DFT results

Formula & Symmetry & System & Functional & Remark & Maximum zone-center phonon frequency (no LO-TO splitting) [cm^-1] & lab value \\
\hline
antifluorite magnesium stannide & Fm$\bar{3}$m & at a pressure of 1 GPa & PET-OMAD-S (machine-learned potential) & without LO-TO splitting & 216 & Mg2Sn (antifluorite, Fm-3m) at ambient pressure: highest zone-centre phonon = 221 cm⁻¹ (ceramic, 300 K, Raman spectroscopy) \\